DFT results

compound  symmetry  system  theory  remark  calculated band gap [eV]  measured
C6Si3Ta2Ti  P3m1  -  DFT-HSE06  -  0.00  -
C4F6  R-3m  +3% (0001) biaxial strain  HISS  -  8.55  -
calcium zinc oxide (CaZnO2)  Pmmn  +1.2% (001) biaxial strain  HSE06@PBE  -  4.11  -
CHfSiW  R3m  at 10 GPa  DFT-r2SCAN  -  0.00  -
strontium tin oxide (SrSnO3)  Imma  uniaxial strain ε = +1.2% along [010]  DFT-HSE06  -  3.41  unstrained SrSnO3 (Pnma): band gap = 3.9 eV (powder, 295 K, UV-Vis-NIR reflectance)
iron silver sulfide (Fe2AgS4)  Fd-3m  -  PBEsol+DMFT  not the ground state  0.00  -
Zr-Pt-Ga-Al compound Zr2Pt2GaAl  P-6m2  -  DFT-HSE06  -  0.00  -
yttrium copper tin sulfide (YCuSnS3)  P21/m  -  DFT-HSE06  -  2.09  -
Na4BaAs2  R-3m  +1% biaxial strain in the (10-10) plane  DFT-HSE06  -  1.14  -
B2 CoFe  Pm-3m  uniaxial strain ε = +1.6% along [001]  DFT-PBEsol  -  0.00  unstrained CoFe (phase not stated): band gap = 0 eV (metallic, no gap)
Ge3Mo2Si3Ti  C2  uniaxial strain ε = +1.2% along [010]  DFT-r2SCAN  -  0.00  -
C20H10F8O4  P-1  -  DD-PBE0  -  4.81  -
Mg5ZnSe3Te3  P3m1  -0.75% biaxial strain in the (11-20) plane  TPSSh  -  2.51  -
Ta-Rh-Fe compound Ta4RhFe3  P4/mmm  -  DFT-HSE06  -  0.00  -
chalcopyrite AlCuSe2  -  +1% [001] uniaxial strain, lateral dimensions fixed  DFT-HSE06  -  2.26  unstrained AlCuSe2 (I-42d): band gap = 2.67 eV (direct)
D019 Co3W  P63/mmc  under biaxial strain of +2.4% in the (0001) plane, other dimensions fixed  DFT-r2SCAN  -  0.00  -